Calculated properties

compound	space group	system	method	remark	result	lab value
HgMnS$_{2}$	Cm	-	PET-OMat-S (machine-learned potential)	doubtful	Hill-averaged shear modulus G$_{H}$ 15.63 GPa; Hill Young's modulus E$_{H}$ 42.70 GPa; maximum zone-centre vibrational frequency of the computational cell 287.2 cm⁻¹; Hill-averaged Poisson ratio 0.366; isotropic aggregate V$_{P}$ 3.696 km s⁻¹; aggregate shear-wave velocity V$_{S}$ 1.697 km s⁻¹	-
YPtBi	F-43m	-	PBEsol	-	Hill-averaged shear modulus G$_{H}$ 45.56 GPa; Hill Young's modulus E$_{H}$ 118.5 GPa; elastic stiffness coefficient c$_{11}$ 159.4 GPa; elastic stiffness coefficient c$_{12}$ 68.68 GPa; elastic stiffness coefficient c$_{44}$ 45.67 GPa; Hill-averaged Poisson ratio 0.300	-
sodium fluoride	Fm$\bar{3}$m	constrained to the AgF lattice	PET-OMAD-S (machine-learned potential)	-	Hill-averaged shear modulus G$_{H}$ 20.56 GPa; Hill Young's modulus E$_{H}$ 48.07 GPa; elastic stiffness coefficient c$_{11}$ 43.15 GPa; elastic stiffness coefficient c$_{12}$ 14.73 GPa; elastic stiffness coefficient c$_{44}$ 26.33 GPa; Hill-averaged Poisson ratio 0.169	unstrained NaF (Fm-3m): C12 24.3 GPa (300 K), Poisson's ratio 0.236 (isotropic average of measured elastic constants); unstrained NaF (cubic, Fm-3m): Young's modulus 77 GPa (293 K, polycrystal average from single-crystal data), C11 97 GPa (single crystal, 298 K); unstrained NaF (rocksalt, Fm-3m): shear modulus 31 GPa, C44 28.1 GPa
W$_{2}$MoSi$_{6}$	C222	-	PET-MAD-S 1.6 (machine-learned potential)	-	Hill-averaged shear modulus G$_{H}$ 148.0 GPa; Hill Young's modulus E$_{H}$ 356.2 GPa; Hill-averaged Poisson ratio 0.203; isotropic aggregate V$_{P}$ 6.722 km s⁻¹; aggregate shear-wave velocity V$_{S}$ 4.104 km s⁻¹; Debye characteristic temperature from elastic data 569.9 K	-